{"compound": "LiLu4GaS8", "space_group": "#216", "method": "PET-OMat-S (machine-learned potential)", "bulk modulus [GPa]": 56}
{"compound": "Cd10SSe9", "space_group": "#8", "method": "Stillinger-Weber (force field)", "bulk modulus [GPa]": 54}
{"compound": "Mg2Zn5O7", "space_group": "#160", "method": "MACE-MPA-0+D3(BJ) (machine-learned potential)", "bulk modulus [GPa]": 134}
{"compound": "Hg2SeTe", "space_group": "#115", "method": "DFT (PBE)", "bulk modulus [GPa]": 38}
{"compound": "molybdenum dioxide", "space_group": "#227", "system": "using the MnO2 cell parameters", "method": "DFT (PBEsol)", "bulk modulus [GPa]": 139}
{"compound": "CdSe", "space_group": "Fm-3m", "method": "PET-MAD-S 1.6 (machine-learned potential)", "bulk modulus [GPa]": 63, "measured": "bulk modulus 74 GPa (6-coordinate, high-pressure phase)"}
{"compound": "Mg3ZnO4", "space_group": "#221", "method": "RPBE", "bulk modulus [GPa]": 144}
{"compound": "AlGa2N3", "space_group": "#164", "method": "r2SCAN meta-GGA", "bulk modulus [GPa]": 254}
{"compound": "In3As2Sb", "space_group": "P3m1", "method": "DFT (PBEsol)", "bulk modulus [GPa]": 50}
{"compound": "cubic strontium stannate", "space_group": "#221", "method": "PET-MAD-S 1.6 (machine-learned potential)", "bulk modulus [GPa]": 160}
{"compound": "Ta2Nb3P5", "space_group": "#187", "method": "PET-MAD-S 1.6 (machine-learned potential)", "bulk modulus [GPa]": 169}
{"compound": "rhombohedral germanium telluride", "method": "DFT (PBE)", "bulk modulus [GPa]": 33, "measured": "bulk modulus 36.7 GPa (resonant ultrasound spectroscopy at room temperature)"}
{"compound": "vacancy-ordered double perovskite cesium platinum iodide", "method": "MACE-MPA-0 (machine-learned potential)", "bulk modulus [GPa]": 9}
{"compound": "Cs2AuPBr6", "space_group": "P4/mmm", "method": "PET-OMAD-S (machine-learned potential)", "bulk modulus [GPa]": 27}
{"compound": "Fe4Co3Pt", "space_group": "P4/mmm", "method": "PET-OMat-S (machine-learned potential)", "bulk modulus [GPa]": 167}
{"compound": "Hg2Cd4Se5Te", "space_group": "P3m1", "method": "Stillinger-Weber (force field)", "bulk modulus [GPa]": 50}
{"compound": "PbSi5N8", "space_group": "#6", "method": "PET-MAD-S 1.6 (machine-learned potential)", "bulk modulus [GPa]": 169}
{"compound": "fcc silver", "method": "DFT (PBE)", "bulk modulus [GPa]": 87, "measured": "bulk modulus 100 GPa (fcc, commercial purity)"}
{"compound": "Mg3Zn5Te8", "space_group": "#6", "method": "MACE-MPA-0+D3(BJ) (machine-learned potential)", "bulk modulus [GPa]": 26}
{"compound": "Al7P3Sb4", "space_group": "#44", "method": "PET-OMat-S (machine-learned potential)", "bulk modulus [GPa]": 60}
{"compound": "rock salt lanthanum monosulfide", "space_group": "#225", "method": "DFT-LDA", "bulk modulus [GPa]": 97, "measured": "bulk modulus 89 GPa"}
{"compound": "Cs2AgScF6", "space_group": "#225", "method": "DFT (PBEsol)", "bulk modulus [GPa]": 49}
{"compound": "molybdenum trioxide-II", "space_group": "#11", "method": "r2SCAN+rVV10", "bulk modulus [GPa]": 61}
{"compound": "CsCl-type RuSi", "space_group": "Pm-3m", "method": "DFT (PBE)", "bulk modulus [GPa]": 254}